Computed values

| formula | space group | system | observed | method | result |
|---|---|---|---|---|---|
| Ba₂Sc₂O₅ | Pbam, #55 | - | - | hybrid DFT (HSE06) | calculated least direct gap 4.34 eV; density 5.26 g/cm³; energy above competing phases 17 meV/atom |
| Pd5InAl2 | I4/mmm | - | - | DFT (r2SCAN) | shear modulus 50 GPa; Young's modulus 135 GPa |
| MgAs₂O₆ | P3̄1m, #162 | - | - | hybrid DFT (HSE06) | calculated band gap 5.5 eV |
| Pr₂Pd₃Al₅ | Ibam, #72 | - | - | DFT (r2SCAN) | volume 19 Å³ per atom |
| Cs2HfO3 | Cmcm | - | - | hybrid DFT (HSE06) | calculated band gap 5.5 eV |
| K₃BaNb₄O₁₂ | Im3̄m, #229 | - | - | r²SCAN, harmonic | lowest optical phonon at Γ (negative if imaginary) by r2SCAN 62 cm⁻¹; highest phonon at Γ without the LO shift by r2SCAN 773 cm⁻¹; lowest phonon among the waves that double the cell (negative if imaginary) by r2SCAN 80 cm⁻¹; most imaginary phonon (negative, or 0 if there is none) by r2SCAN 0 cm⁻¹; top of the phonon spectrum by r2SCAN 831 cm⁻¹; mean phonon frequency by r2SCAN 313 cm⁻¹ |
| TiVIr2 | Cmcm | (201) surface | - | DFT (r2SCAN) | surface energy 2.8 J/m² |
| Cs₂ZnZrSe₄(001) surface | Fddd, #70 | - | - | DFT (r2SCAN) | surface energy 0.1 J/m² |
| Ag(C₅H₅N)(SCN) | P2₁2₁2₁, #19 | (102)-oriented surface, atoms: as cut | - | band alignment in G0W0 (on r²SCAN's bands) | ionisation energy by G0W0 6.16 eV; electron affinity by G0W0 1.45 eV |
| Ni2VAl | Fm-3m | - | - | DFT (PBEsol) | net magnetic moment 0.0 μB per atom |
| BaGe₇P₁₂ | R3̄, #148 | - | - | r²SCAN+rVV10 | density 3.93 g/cm³; energy above competing phases -32 meV/atom; cohesive energy 3.89 eV/atom |
| Ti8C4N3 | C2/m | - | - | DFT (r2SCAN) | shear modulus 182 GPa; Young's modulus 439 GPa |
| Fe₃Sn₇ | Im3̄m, #229 | - | - | DFT (r2SCAN) | bulk modulus 59 GPa |
| Nb₃Mo₂Ru | Cmmm, #65 | - | - | DFT (r2SCAN) | formation energy -0.2 eV per atom |
| YMn2Ge2 | I4/mmm | (104) surface | - | DFT (r2SCAN) | surface energy 1.2 J/m² |
| V10Ge3Si3 | Fmm2 | - | - | DFT (r2SCAN) | net magnetic moment 0.0 μB per atom |
| YRh4Ge6 | I-42m | interstitial Co | - | DFT (r2SCAN) | binding energy of one added Co atom -0.50 eV; volume that one added Co atom takes up 3.3 Å³; change of the cell's net moment with one Co atom added 0.00 μB |
| SrPdGa₃(131) surface | Cmcm, #63 | - | - | DFT (r2SCAN) | surface energy 1.0 J/m² |
| MgCd₇Al₈Sb₈Te₈(21̄5) surface | P1, #1 | - | - | DFT (r2SCAN) | surface energy 0.4 J/m² |
| La3Pt8Ga3 | C2/m | - | - | DFT (r2SCAN) | bulk modulus 129 GPa |
| Y₄Ga₂O₉ | P2₁/c, #14 | - | - | DFT (r2SCAN) | formation energy -3.3 eV per atom |
| LaCo₂B₂ | I4/mmm, #139 | - | - | DFT (r2SCAN) | bulk modulus 144 GPa |
| Ta₈Nb₃W₂(101̄) surface | P1̄, #2 | - | - | DFT (r2SCAN) | surface energy 2.9 J/m² |
| AcIr₂In₂ | P4/nmm, #129 | - | - | DFT (r2SCAN) | calculated band gap 0.0 eV |
| AgCuAl₂Te₄(132) surface | I4̄, #82 | - | - | DFT (r2SCAN) | surface energy 0.5 J/m² |
| Ti₂N | Fd3̄m, #227 | - | Ti2N (P42/mnm): formation enthalpy = -397.4 kJ/mol (handbook value quoted as experimental) | DFT (r2SCAN) | formation energy -1.4 eV per atom |
| Ta₂Ni₇ | C2/m, #12 | - | - | DFT (r2SCAN) | shear modulus 93 GPa; Young's modulus 248 GPa |
| Hg₃BeS₄ | I4̄2m, #121 | - | - | HSE06+D3 | formation energy -0.5 eV per atom |
| spinel ZnGa2O4 | Fd-3m | - | - | hybrid DFT (HSE06) | calculated band gap 4.5 eV |
| AgInCr₄S₈ | F4̄3m, #216 | - | - | hybrid DFT (HSE06) | calculated least direct gap 1.36 eV |
| HgP₂ | P6₃/mmc, #194 | - | - | G0W0 from r²SCAN | calculated band gap by G0W0 0.82 eV |
| CsInTe | Pnma, #62 | - | - | r²SCAN+rVV10 | net magnetic moment 0.0 μB per atom |